First-principles data

Calculations on CaPtGeSi2 in I4mm with BLYP yield a density of electronic states g(E) within roughly 0.4 eV on either side of the Fermi level of 0.286 states/eV per atom. Calculations on cubic Laves phase TiCr2 with r²SCAN yield a lattice constant a of 6.823 Å. In experiments on TiCr2 (Fd-3m), a = 6.943 Å (C15). With HSE06, we obtain for CaRhAsF(100) surface in P4/nmm (d_slab = 10.0 Å) a density of electronic states g(E) within roughly 0.2 eV on either side of the Fermi level of 0.167 states/eV per atom. With rev-vdW-DF2, we obtain for Li_i^0 in AuInTe2 in Pbcn (supercell size: 32 atoms, reference: pure elements) (remark: doubtful: it includes the strain energy of another functional's geometry) a formation energy of -0.68 eV. Calculations on B2 PtAl(110) surface in Pm-3m (d_slab = 4.3 Å) with PBEsol yield a density of electronic states g(E) within roughly 0.2 eV on either side of the Fermi level of 0.590 states/eV per atom. Calculations on HfTi2Al2(100) surface in P4/mbm (d_slab = 3.7 Å) with mBEEF yield a density of electronic states g(E) within roughly 0.2 eV on either side of the Fermi level of 1.274 states/eV per atom. Calculations on Zn6S2Te3Se in P1 with HSE06 yield a ΔH_mix relative to Zn3SSe2 (Cc) and Zn3STe2 (Cc) of 7.584 meV/atom. Calculations on Pb3SnS4(10-10) surface in R-3m (d_slab = 3.6 Å) with PBEsol yield a surface formation energy of 0.48 J/m^2. With HSE06, we obtain for Sn_Ti (7-fold site) in Ti5Se4 in I4/m (site fraction 1/15) a density of electronic states g(E) within roughly 0.4 eV on either side of the Fermi level of 0.438 states/eV per atom. With HSE06, we obtain for Sb substituting for Sn in Sc6AlSn in P4/mmm (1 in 4) a density of electronic states g(E) within roughly 0.4 eV on either side of the Fermi level of 1.238 states/eV per atom. With PBEsol, we obtain for the (100) surface of RbCuO2 in Cmcm (7.3 Å film) a conduction band minimum below the vacuum level of 3.46 eV. With HSE06, we obtain for Hg_Au in LiAuP2 in C2/m (site fraction 1/12) a calculated largest energy gap near the Fermi level of 0.643 eV and a calculated energy of the lowest unoccupied state relative to the highest occupied state of 0.000 eV. Calculations on Sr2Zn6Ga3 in P-62m with HSE06 yield a density of electronic states g(E) within roughly 0.4 eV on either side of the Fermi level of 0.348 states/eV per atom. Calculations on V_Ru^0 (next to 1 C and 2 N) in Mo2Ru2CN in Pm (supercell size: 36 atoms, reference: pure elements) with MACE-MPA-0 (machine-learned potential) yield a formation energy of 0.89 eV. With rVV10, we obtain for Sb substituting for S (site 2 of 3) in In2S3 in P1 (1 in 21) a calculated largest energy gap near the Fermi level of 0.207 eV and a calculated energy of the lowest unoccupied state relative to the highest occupied state of 0.068 eV. As measured, undoped In2S3 (beta, tetragonal, I41/amd) has a band gap of 2.0 eV (single crystal, optical absorption). With vdW-DF2, we obtain for hafnium disilicide in C2/c a density of electronic states g(E) within roughly 0.4 eV on either side of the Fermi level of 0.267 states/eV per atom.